Computed values

Formula & Symmetry & Method & Remark & Result & experiment \\
\hline
IrO₂F & Cc & HSE06 & - & calculated band gap 0.00 eV & - \\
LaRhSi & P2₁/c & r²SCAN & - & free-carrier plasma energy without interband screening 1.99 eV; lowest unscreened intraband plasma energy over electric-field directions 1.84 eV; lowest plasmon energy ħω_pl 13.95 eV; opaque-surface solar absorptance α_sol 48 %; fraction of daylight transmitted by a 10-nm-thick film 22 %; width of the energy range where the principal components of Re ε differ in sign 0.00 eV & - \\
KEuFeO₃ & Cmcm & HSE06 & - & calculated band gap 0.00 eV & - \\
orthorhombic perovskite NaMnF₃ & - & r²SCAN+U shifted to the HSE06 gap & - & refractive index n (λ → ∞) 1.45; high-frequency relative permittivity 2.09; RI at 589 nm 1.46; static electronic birefringence 0.003; refractive-index anisotropy at 589 nm 0.003; Abbe number 70 & refractive index = 1.425 (powder, at 589 nm, grain immersion in white light) \\
Pb₃TiO₆ & Cmc2₁ & r²SCAN & - & 2p orbital population per O atom (occupied states) 4.9; occupied O 2p band center relative to the valence band maximum -2.38 eV & - \\
Mn₂CuGa₄ & I4/mmm & r²SCAN & - & intensity reflection coefficient at 450 nm 49 %; intensity reflection coefficient at 550 nm 51 %; intensity reflection coefficient at 633 nm 52 %; intensity reflection coefficient at 650 nm 52 % & - \\
Sr₂Au₃In₆ & P-62m & r²SCAN & - & ρλ product along the least favorable axis 39.5 ×10⁻¹⁶ Ω m² & - \\
Mg₂FeTeO₆ & P1 & r²SCAN+U & - & band gap pressure coefficient 9.4 meV/GPa; calculated volumetric deformation potential of the energy gap -1.45 eV; calculated change in the smallest direct energy gap per unit volumetric strain -1.45 eV; log-log slope of magnetic moment versus volume 0.02; inverse volume compressibility 153 GPa & - \\
Ba₃Pd₇Cu₂ & R-3m & r²SCAN & - & elastic stiffness constant C11 139 GPa; elastic stiffness constant C12 73.9 GPa; elastic stiffness constant C13 60.6 GPa; elastic stiffness constant C33 145 GPa; elastic stiffness constant C44 30.4 GPa; elastic stiffness constant C14 8.3 GPa & - \\
Sc₂WNi₉ & P4/mmm & r²SCAN & - & imaginary part of the interband dielectric function at 0.5 eV 26; imaginary part of the interband dielectric function at 0.75 eV 34; imaginary part of the interband dielectric function at 1 eV 33; imaginary part of the interband dielectric function at 1.25 eV 40; imaginary part of the interband dielectric function at 1.5 eV 53; imaginary part of the interband dielectric function at 2 eV 38 & - \\
V₃Mn₃Si₂ & R32 & r²SCAN & - & partial DOS of V 3d states at E_F per eV and V atom 0.74; partial DOS of Mn 3d states at E_F per eV and Mn atom 0.78; partial DOS of Si 3p states at E_F per eV and Si atom 0.13 & - \\
LaCu4GeP2 & P4/nmm & r²SCAN & - & optical absorption per unit volume of a small spherical particle in water between 400 and 700 nm 15 μm²/μm³; optical absorption per unit volume of a small spherical particle in water between 700 and 1350 nm 7.8 μm²/μm³ & - \\
SrAg₃In₄ & P4/mmm & r²SCAN & - & atomic volume 24.9 A^3/atom & - \\
BaSr₃Np₂N₆ & C2/m & r²SCAN & - & 5p orbital population per Ba atom (occupied states) 5.9; occupied Ba 5p band center relative to the valence band maximum -12.68 eV; 6d orbital population per Np atom (occupied states) 1.9; occupied Np 6d band center relative to the valence band maximum -2.92 eV; 5f orbital population per Np atom (occupied states) 3.8; occupied Np 5f band center relative to the valence band maximum -1.18 eV & - \\
BiNpBr6 & C2/m & r²SCAN+rVV10 & - & effective mass m_n* for electrons 2° away from [10−1] 0.30 mₑ; electron effective mass along b 6.4 mₑ; effective mass m_n* for electrons 2° away from [101] 6.5 mₑ & - \\
PmBiPa₂O₈ & Pmmm & r²SCAN shifted to the HSE06 gap & 4f levels left out & photon energy hν at the 1 per micron onset of direct absorption 3.65 eV; calculated absorption threshold measured from the band-gap energy 0.51 eV; photon energy hν at the 10 per micron onset of direct absorption 4.21 eV; direct optical absorption coefficient α at λ = 589 nm 0.00 per μm; ideal solar cell efficiency η (thickness L = 0.5 μm, direct absorption) 1.0 % & - \\